Computed values

crystal, space group, case, method, remark, result, experiment
CrNiSe2, "P-3m1, No. 164", "N at the Se position, sublattice concentration 1/18", DFT-r2SCAN, -, "near-Fermi-level density of states (DOS, window half-width ≈ 0.4 eV) 0.351 states/eV per atom; spin polarisation near the Fermi level 82.18 %; M_tot per cell 17.04 μ_B; largest single-site spin moment (m_max) 2.940 μ_B", -
ordered W0.5Mo0.5O2, "Cmmm, No. 65", -, DFT-PBE, doubtful: it includes the strain energy of another functional's geometry, formation energy from the elements -1.91 eV per atom, -
vanadyl molybdate (VMoO5), "P4/n, No. 85", "2D form, 1L", DFT-HSE06, -, magnetic moment per atom 0.14 Bohr magnetons per atom, -
zinc-blende CdTe, F-43m, "(110) surface, 13.8 Å film", PBEsol+D3, -, ionization potential 5.32 eV, ionisation energy 5.78 eV ((110) face)
ordered Ga0.5Al0.5P, "P3m1, No. 156", "neutral P self-interstitial, 36-atom supercell, elemental reference states", MACE-MPA-0+D3(BJ) (machine-learned potential), -, formation enthalpy 2.49 eV, -
TiNbGe2, Amm2, "Ag substituting for Ti, 11.1% Ag", DFT-PBEsol, -, "cell parameter a 8.120 angstrom; lattice parameter b 3.282 angstrom; c lattice constant 4.888 angstrom; doped-site bond distance d_avg, averaged over the 12 nearest neighbours 2.886 angstrom; change in cell volume per atom 0.583 %", -
ordered Hf0.5Zr0.5C, "R-3m, No. 166", "neutral vacant C site, 28-atom supercell, elemental reference states", DFT-PBEsol, -, formation enthalpy 1.29 eV, -
CeRu2Si2, "I4/mmm, No. 139", "(100) slab, film thickness 4.2 Å", DFT-PBEsol, doubtful, magnetic moment per atom 0.00 Bohr magnetons per atom, -
Nb2CSb MAX phase, -, "(11-20) slab, film thickness 5.0 Å", DFT-PBEsol, -, workfunction 4.08 eV, -
Pb2SnSeTe2, "P-3m1, No. 164", "(10-10) slab, film thickness 3.9 Å", PET-OMat-S (machine-learned potential), -, surface energy σ 0.40 J m-2, -
BaHfN2, R3m, "(11-20) surface, 5.5 Å film", optB88-vdW, -, electron affinity (EA) 2.14 eV, -
sodium iron arsenide (NaFeAs), "P4/nmm, No. 129", "neutral Na on the As site, 24-atom supercell, elemental reference states", MACE-MPA-0 (machine-learned potential), -, formation enthalpy 3.42 eV, -
Au6InSn, P4/mmm, -, DFT (LDA), -, volume 17.9 Å³/atom, -
ordered Si0.5Ge0.25Sn0.25, "R3m, No. 160", "Ga at the Sn position, sublattice concentration 1/7", DFT-r2SCAN, doubtful: it includes the strain energy of another functional's geometry, energy of substitution -0.39 eV, -
MgCd2HgSe4, "Cm, No. 8", "(010) slab, film thickness 6.4 Å", DFT-PBEsol, -, electron affinity (EA) 4.15 eV, -
SnSe2O6, "P2_1/c, No. 14", "N at the O position (site 2 of 3), with 8.33% nitrogen", DFT-PBEsol, -, M_tot per cell 1 μ_B; largest single-site spin moment (m_max) 0.552 μ_B, -
Sb4AsTe4Br, Cm, -, vdW-DF-cx, doubtful: the gap is so narrow that the bands may be inverted, m_h* (harmonic average over directions) 0.152 m₀, -
ordered Ga0.5Al0.5N, "P3m1, No. 156", "(11-20) slab, film thickness 6.3 Å", DFT-PBEsol, -, surface energy σ 2.10 J m-2, -
AsSbSeTe2, "Imm2, No. 44", -, LAK, -, "near-Fermi-level density of states (DOS, window half-width ≈ 0.4 eV) 0.531 states/eV per atom", -
ScGaSi2O7, "C2, No. 5", -, DFT-PBEsol, -, volume 10.9 Å³/atom, -
scheelite calcium tungstate, -, -, SCAN, -, calculated minimum direct band gap 4.400 eV, -
In3Ga3S2Se4, Cm, "sheet, 1 layer", r²SCAN+D3(BJ), -, calculated bandgap 2.07 eV, -
ordered InAs0.25P0.75, "P-43m, No. 215", -, GFN1-xTB (tight binding), -, volume 26.9 Å³/atom, -
alpha-silver(II) fluoride, "Pbca, No. 61", "2D form, 1L", DFT (LDA), -, "near-Fermi-level density of states (DOS, window half-width ≈ 0.2 eV) 0.851 states/eV per atom", -
BaSrF2Cl2, "Imma, No. 74", "(110) slab, film thickness 4.3 Å", PET-MAD-S 1.6+D3(BJ) (machine-learned potential), -, surface energy σ 0.45 J m-2, -
ordered InP0.75Sb0.25, "P-43m, No. 215", "neutral vacant In site, 32-atom supercell, elemental reference states", SevenNet-l3i5 (machine-learned potential), -, formation enthalpy 1.89 eV, -
HfMoN2, "P-6m2, No. 187", "(11-20) slab, film thickness 4.4 Å", DFT-PBEsol, -, workfunction 3.94 eV, -
ordered WS1.5Se0.5, "P3m1, No. 156", -, B3LYP, -, calculated largest eigenvalue gap in the neighborhood of the Fermi level 1.880 eV; calculated electronic gap between occupied and empty levels 1.880 eV, -
marcasite-type ruthenium diphosphide, "Pnnm, No. 58", "(100) slab, film thickness 7.7 Å", DFT-PBEsol, -, surface energy σ 2.75 J m-2, -
HfZrS4, C2/m, -, PET-OMAD-S+D3(BJ) (machine-learned potential), -, volume 20.4 Å³/atom, -
NaMoSO, R3m, "(11-20) surface, 7.6 Å film", r²SCAN+rVV10, doubtful: it includes the strain energy of another functional's geometry, surface energy σ 0.25 J m-2, -
monoclinic gallium telluride, "C2/m, No. 12", "2D form, 1L", PBE+D3(BJ), "doubtful: the k-mesh, or the interpolation on it, may be too coarse", electron affinity (EA) 3.73 eV, -